crystal  symmetry  system  functional  remark  result  experiment
Ti3InC4  Pm-3m, no. 221  -  DFT (r2SCAN)  -  ΔE_f -0.2 eV per atom  -
NaBaSn  Imm2, no. 44  Ni at an interstitial site (Ni_i)  r²SCAN, against HSE06's band edges  -  E_C − E_D 0.14 eV; distance of the deepest charge transition level from the closer band edge 0.01 eV  -
In5P3Te3  Pmm2, no. 25  -  r²SCAN+rVV10  -  mass density 5.31 g/cc; formation energy ΔE_cp relative to the most competing phases 17 meV/atom; cohesive energy of the solid 3.22 eV per atom  -
stannite Cu2ZnSiTe4  I-42m, no. 121  -  the study of doping limits (r²SCAN+rVV10, against HSE06's band edges)  -  n-type doping limit below the conduction band minimum 0.692 eV; lowest Fermi level attainable by p-type doping, referenced to the VBM -0.12 eV  -
Y2Zn3Si  Pmc21  -  DFT (r2SCAN)  -  cell volume per atom 19 Å^3/atom  -
Y6O  Pnma, no. 62  -  DFT (r2SCAN)  -  shear modulus 29 GPa; elastic modulus 73 GPa  -
HfGe2O6  P42/mnm  -  hybrid DFT (HSE06)  -  calculated band-gap energy 4.5 eV  -
Au2CdBi  P-6m2, no. 187  -  DFT (r2SCAN)  -  cell volume per atom 24 Å^3/atom  -
Ca3Al2O6  I4/mmm, no. 139  site: Ca1  an estimate of Ce³⁺'s light (r²SCAN+U ΔSCF and a learned potential's force constants, scaled to measurement)  -  estimated E_em (Ce³⁺, 5d→4f) 1.51 eV  -
Sc3NiGe3  C2/m, no. 12  -  DFT (r2SCAN)  -  cell volume per atom 18 Å^3/atom  -
Ca2GdRuO6  C2/m  -  r²SCAN+rVV10, without spin-orbit coupling, averaged at 300 K, over all directions  -  ⟨m_h*⟩ 4.02 m_e  -
Y12Cu5Bi  Immm  (101) surface  DFT (r2SCAN)  -  surface formation energy 1.0 J m⁻²  -
ScZrMnCo3  R3m  -  DFT (r2SCAN)  -  cell volume per atom 14 Å^3/atom  -
BaAu4Bi12  Im-3  (100) surface  BEEF-vdW, on RPBE's structures  -  H adsorption energy (BEEF-vdW) 0.13 eV; E_ads of CO (BEEF-vdW) 0.01 eV; difference in adsorption energies (H minus CO) at the BEEF-vdW level 0.12 eV  -
Heusler Ni2NbGa(110) surface  Fm-3m, no. 225  -  the study of adsorption in HSE06+D4 (starting from r²SCAN's structures)  -  HSE06+D4 adsorption energy of oxygen -2.05 eV; HSE06+D4 adsorption energy of nitrogen -2.26 eV; HSE06+D4 adsorption energy difference (N minus O) -0.21 eV  -
rock salt TaC(100) surface  Fm-3m, no. 225  -  RPBE  -  H adsorption energy (RPBE) 0.135 eV  -
Ca2AgGa7  P-4m2  -  DFT (r2SCAN)  -  ΔE_f -0.4 eV per atom  -
BiAl(BO3)2  R-3, no. 148  -  r²SCAN+rVV10  -  mass density 5.81 g/cc; formation energy ΔE_cp relative to the most competing phases 6 meV/atom; cohesive energy of the solid 6.13 eV per atom  -
MgSi2O5  P-1, no. 2  -  r²SCAN+rVV10  -  cell volume per atom 9 Å^3/atom  -
HfMo2O8  C2/m, no. 12  -  G0W0@r²SCAN (with r²SCAN's spin-orbit coupling added)  -  calculated G0W0+SOC direct band gap 5.18 eV; calculated E_g,dir − E_g (G0W0+SOC) 0.13 eV  -
LaBi3O4Br4  Amm2, no. 38  -  r²SCAN+rVV10  -  calculated band-gap energy 2.6 eV  -
Zn2AlO2N  Cmc21, no. 36  -  hybrid DFT (HSE06)  -  n-type Fermi surface complexity factor N_v*K* from HSE06 1; smallest principal electron effective mass (HSE06) 0.29 m_e; largest principal electron effective mass (HSE06) 0.30 m_e; assured Fermi surface complexity factor for electrons from HSE06 1; assured electron density-of-states effective mass (HSE06) 0.29 m_e; smallest HSE06 direct gap between the first and second conduction bands near the band edge (up to 5 eV) 4.08 eV  -
galaxite (MnAl2O4)  -  (210) slab  r²SCAN+U  may be polar  surface formation energy 2.0 J m⁻²  -
cubic Laves phase PrNi2  -  -  DFT (r2SCAN)  -  mass density 8.82 g/cc; formation energy ΔE_cp relative to the most competing phases 32 meV/atom; total DOS at the Fermi energy 0.43 per eV per atom  -
MgCd3Te4  P-43m  -  G0W0@r²SCAN (with r²SCAN's spin-orbit coupling added)  -  calculated G0W0+SOC direct band gap 2.06 eV; calculated E_g,dir − E_g (G0W0+SOC) 0.00 eV  -
La3Ru2Sn3  C2/m  (001) surface  DFT (r2SCAN)  -  electron work function 2.9 eV  -
Ti2MoB6  P6/mmm, no. 191  -  DFT (r2SCAN)  -  cell volume per atom 9 Å^3/atom  -
Co2N  Pnnm, no. 58  lithium dissolved at low concentration  DFT (r2SCAN)  -  E_sol(Li_Co) -1.52 eV; E_sol(Li_Co) at the solubility limit -0.68 eV; ΔV per Li-for-Co substitution 0.1 Å3  -
NaAl5Ti2O12  Pbam, no. 55  -  hybrid DFT (HSE06)  -  calculated direct gap E_g^dir 4.61 eV; mass density 3.66 g/cc; formation energy ΔE_cp relative to the most competing phases -6 meV/atom  density = 3.6 g/cm³ (single crystal, X-ray density, Weissenberg X-ray diffraction)
Ruddlesden–Popper Sr3Ti2O7  I4/mmm  -  DFT (r2SCAN)  -  self-trapped hole (STH) binding energy 0.46 eV; self-trapped hole level depth 1.44 eV; depth of the self-trapped hole level on O 1.44 eV  -
Zr4SiC2(131) surface  Cmcm, no. 63  -  r²SCAN+rVV10  -  surface formation energy 2.2 J m⁻²  -
CdInON  Pca21, no. 29  -  DFT (r2SCAN)  -  mass density 6.70 g/cc; formation energy ΔE_cp relative to the most competing phases 145 meV/atom; cohesive energy of the solid 3.42 eV per atom  -